Calculated properties

* tetragonal PbTiO3 (space group P4mm), neutral interstitial titanium, 30-atom cell, from the pure elements: LDA (remark: doubtful: it includes the strain energy of another functional's geometry) energy of formation 0.84 eV
* β-NaS (space group P63/mmc), (11-20) surface, 9.0 Å film: PBE mean distance to the closest neighbouring atom 2.470 Å, film thickness measured between the outermost atomic centers 6.764 Å, shortest nearest-neighbor distance 2.164 Å
* W3Pd3Si2Ge (space group P-6): PBEsol electronic density of states near the Fermi level (within about 0.4 eV) 0.628 states/eV per atom, mixing enthalpy with respect to P-62m WPdGe and P-62m WPdSi -0.398 meV per atom
* Mo2SSe3 (space group P-1), neutral interstitial molybdenum, 24-atom cell: rev-vdW-DF2 displacement d_max of the most displaced host atom 0.184 Å
* Ge3Si3N8 (space group R-3m), neutral nitrogen vacancy (next to 1 Ge and 3 Si), 28-atom cell: PBE+D3(BJ) calculated maximum gap around the Fermi energy 1.119 eV, calculated E_LUMO − E_HOMO 0.000 eV
* β-InSe (space group P6_3/mmc), two-dimensional structure, 3 layers: HSE06@PBE conduction band minimum below the vacuum level 4.48 eV; vs measured: InSe (layered, R3m): electron affinity = 4.45 eV (few layers)
* Ag (0 0 1) surface, 12.4 Å film: LDA work function φ 4.68 eV; vs measured: work function = 4.64 eV (fcc, single crystal, (001) face)
* IrCo2Pt3 (space group P-3m1): r²SCAN electronic density of states near the Fermi level (within about 0.4 eV) 1.017 states/eV per atom, near-E_F spin polarization -33.38 %, maximum spin magnetic moment on a single atom 2.080 Bohr magnetons
* Bi2Sb2Se3Te3 (space group Cm), neutral H interstitial, 30-atom cell, from the pure elements: PBEsol+D3(BJ) (remark: doubtful: it includes the strain energy of another functional's geometry) energy of formation 0.98 eV
* In2CS (space group R3m), gallium incorporated on the indium sublattice (4-fold site), 1 in 26: r²SCAN substitutional energy -0.41 eV
* NiAl (10-10) surface (space group R-3m), 6.2 Å film: RPBE (remark: doubtful: it includes the strain energy of another functional's geometry) γ_surf 1.26 J/m2
* MoAl5 (space group P-1), cadmium incorporated on the aluminum sublattice (next to 9 Al and 3 Mo), 1 in 30: r²SCAN electronic density of states near the Fermi level (within about 0.4 eV) 0.204 states/eV per atom
* cooperite (PtS): HSE06 calculated band gap E_g 1.63 eV; vs measured: optical gap = 0.8 eV (tetragonal, B17, polycrystal)
* Ta3Nb3Ru2C4 (space group P-3m1): PBE+SOC electronic density of states near the Fermi level (within about 0.4 eV) 0.559 states/eV per atom
* KMgScN2 (space group P-4m2), bismuth incorporated on the magnesium sublattice, 1 in 8: PBEsol average of the 4 shortest interatomic distances from the doping site 2.315 Å, volumetric strain based on volume per atom 6.089 %
* WO2 (space group R3m): PBE+D3(BJ) lattice parameter a 2.831 Å, c-axis lattice parameter 15.00 Å, density 10.33 g cm⁻³, mean distance to the closest neighbouring atom 2.051 Å, mean interlayer spacing ⟨d⟩ 5.001 Å; vs measured: WO2 (δ, P21/c): density = 10.82 g/cm³ (theoretical (X-ray) density)